Computed values

1. MgZnSnO4 (space group Imma): DFT (PBEsol) Debye temperature derived from elastic moduli 522.0 K
2. BaAsO3 (space group Fm-3m): SevenNet-l3i5 (machine-learned potential) lowest zone-center optical phonon frequency (negative if imaginary) -223.0 cm-1
3. ordered Sr0.5Ca0.5ClBr (space group P-1): OFR2 volume per atom 29.2 Å^3/atom
4. GaAlB2N4 (space group Cm): DFT (PBEsol) hole effective mass (harmonic mean over directions) 0.826 m_e, G_VRH 162.5 GPa, Young's modulus E in the Hill approximation 403.4 GPa, Poisson's ratio (Voigt–Reuss–Hill average) 0.241, empirical-model Hv 24.54 GPa
5. ScAlN2 (space group P4/mmm), at 8 GPa: DFT (r2SCAN) volume per atom 9.7 Å^3/atom
6. CaRh3Sn2 (space group P6mm): DFT (PBEsol) (remark: doubtful) DOS near EF (about ±0.2 eV) 0.500 states/eV per atom
7. AuBiTe2 (space group R-3m): hybrid DFT (HSE06) B0 62 GPa
8. HfCu3S4 (space group P-43m): vdW-DF2 DOS near EF (about ±0.2 eV) 1.150 states/eV per atom, G_VRH 14.11 GPa, Young's modulus E in the Hill approximation 35.83 GPa, C11 58.06 GPa, C12 9.87 GPa, C44 9.71 GPa
9. ZnScAlSe3Te (space group P1), on the lattice of ZnGaAlSe3Te: DFT (PBEsol) (remark: without LO-TO splitting) highest-frequency Γ mode without LO–TO splitting 360 cm-1
10. Sc4AlGa3 (space group Cm), at 10 GPa: DFT (r2SCAN) DOS near EF (about ±0.2 eV) 0.881 states/eV per atom
11. Cu3Au-type HfPt3: r²SCAN+SOC volume per atom 16.0 Å^3/atom; vs experiment: HfPt3 (P63/mmc): volume = 15.83 Å³/atom (diffraction)
12. Pt2CuAl (space group P4/mmm): DFT (r2SCAN) phonon contribution to the basal-plane electrical resistivity at 300 K 12.35 μΩ cm, phonon-limited resistivity along the c axis at 300 K 8.999 μΩ cm, dimensionless electron–phonon coupling λel-ph 0.171, electron mean free path at 300 K 19.59 nm